Computed values

OsTlO3 (space group R-3), (11-20) surface, 5.4 Å film by DFT-HSE06 → computed energy band gap 0.46 eV
trigonal Al5Co (space group P-3m1) by LDA+SOC → computed energy band gap 0.00 eV
monoclinic Sc5YP6 (space group C2/m) by DFT-r2SCAN → computed energy band gap 0.00 eV
TaAu5 (space group C2/m) by DFT (LDA) → computed energy band gap 0.00 eV
(11-20)-oriented trigonal PbLaSbO6 surface (space group P312), slab thickness = 8.2 Å by DFT-HSE06 → computed energy band gap 3.10 eV
TiSe2 (space group Pca21) by DFT-HSE06 → computed energy band gap 0.67 eV; vs measured: TiSe2 (P-3m1): band gap 0.07 eV
orthorhombic Ag3Au2 (space group Fdd2) by DFT-HSE06 → computed energy band gap 0.00 eV
MoPd3 (space group R-3m), (10-10) surface, 7.9 Å film by r2SCAN+rVV10+SOC → computed energy band gap 0.00 eV
orthorhombic Ag3BrI2 (space group Imm2) by r2SCAN+D4 → computed energy band gap 1.68 eV
orthorhombic Ba2SiTe4 (space group Ama2) by DD-r2SCANH → computed energy band gap 2.39 eV
IrIn2 (space group I4/mcm) by HSEsol → computed energy band gap 0.00 eV
tetragonal Pd2ScY (space group P4/mmm) by PBEsol+DMFT → computed energy band gap 0.00 eV
(100)-oriented orthorhombic MnMg2Se3 surface (space group Imm2), slab thickness = 8.4 Å by HSE12 (remark: not the ground state) → computed energy band gap 3.53 eV
(110)-oriented tetragonal ScMg4Se5 surface (space group I4/mmm), slab thickness = 10.8 Å by rev-vdW-DF2 → computed energy band gap 0.00 eV
Nb3CN2 (space group P21), (010) surface, 15.6 Å film by DFT-HSE06 → computed energy band gap 0.00 eV
SrIrCoB2 (space group I-4m2) by r2SCAN+rVV10 → computed energy band gap 0.00 eV
(11-20)-oriented trigonal HgCd3S2Te2 surface (space group P3m1), slab thickness = 6.5 Å by AM05 → computed energy band gap 1.80 eV
tetragonal ordered MgSe0.5Te0.5 (space group P4/mmm) by DFT-HSE06 → computed energy band gap 1.44 eV
(001)-oriented tetragonal NbTi2 surface (space group I4/mmm), slab thickness = 8.7 Å by DFT-HSE06 → computed energy band gap 0.00 eV; vs measured: bulk NbTi2 (phase not stated): band gap 0 eV (a metal, no gap)
CaAu3Zn3, (0001) film, about 10 Å thick (on the ordered crystal's own axes) by HSE03 → computed energy band gap 0.00 eV
ScIn3GaN5 (space group Imm2), (100) surface, 6.9 Å film by DFT-HSE06 (remark: doubtful: the cells may differ in a second way, such as a distortion that only some of them made, so their differences needn't come from the stated change) → computed energy band gap 1.36 eV
monoclinic Lu2Na2S3O (space group C2) by DFT-PBEsol (remark: doubtful: the cell's symmetry or starting geometry may have kept it from a lower structure) → computed energy band gap 2.18 eV
(100)-oriented orthorhombic InNiMg surface (space group Pnma), slab thickness = 17.0 Å by HSE12s+SOC → computed energy band gap 0.00 eV
Mg2GePbP4 (space group I-4) by DFT-HSE06 → computed energy band gap 1.67 eV